Computed values

formula & space group & system & experiment & theory & remark & result \\
\hline
(100)-oriented matlockite-type SrFBr surface & P4/nmm & 6.3 Å film & - & revPBE & - & ionization potential 5.38 eV \\
(001)-oriented Ni3GeSi2 surface & Pmmn & 4.8 Å film & - & MACE-MPA-0 (machine-learned potential) & - & surface energy 1.39 J/m² \\
ScNbGa2 & P4/mmm & - & - & PBEsol & - & density of states within about 0.2 eV of the Fermi level 0.684 states/eV per atom; mean Fermi velocity 2.967 10⁵ m/s \\
rock-salt NaH & - & - & bulk modulus = 19.4 GPa (powder, high-pressure X-ray diffraction) & PBE & - & bulk modulus 24 GPa \\
Sn3CSi12 & P3m1 & - & - & PET-OMat-S (machine-learned potential) & - & elastic Debye temperature 428.8 K \\
MoP & P-6m2 & S at the P position, 12.5% S & - & PBE & - & lattice constant a 3.246 Å; lattice constant c 3.183 Å; mean distance from the doped site to its 6 nearest neighbours 2.459 Å; change in volume per atom 0.056 % \\
β-PbO & Pbcm & sheet, 1 layer & - & rev-vdW-DF2 & doubtful: it includes the strain energy of another functional's geometry & formation energy -1.22 eV per atom \\
PbInNb6 & Pm-3 & - & - & PET-MAD-S 1.6 (machine-learned potential) & - & bulk modulus 140 GPa \\